At the PET-MAD-S 1.6 (machine-learned potential) level, a 2D form of molybdenum ditelluride shows a mean in-plane Young's modulus of the sheet of 85.90 N/m.

At the GFN1-xTB (tight binding) level, Ga4PN3 in #215 shows a volume of 15.2 Å³ per atom.

At the r2SCANh level, titanium dioxide in #60 (cell parameters taken from GeO2) shows a theoretical band gap of 3.97 eV. Measurements on TiO2 (Pbcn) find an optical gap of 3.18 eV (nanostructure, roughly, taken as an indirect gap, at an unstated temperature, by EELS and diffuse reflectance, on a nanocrystalline powder).

According to DFT-PBEsol, galena (PbS) in Fm-3m has a theoretical smallest direct gap of 0.194 eV. Experiment gives it a smallest direct gap of 0.41 eV (rocksalt, 300 K).